Ta2Nb2GeSi (P4mm) by HSE06 -> theoretical electronic band gap 0.00 eV
ZnTa2O6 (P42/mnm), -3% uniaxial strain along [001] by PBEsol -> average volume per atom 11.3 A^3/atom; vs experiment: unstrained ZnTa2O6 (Pbcn): volume = 11.32 Å³/atom (diffraction)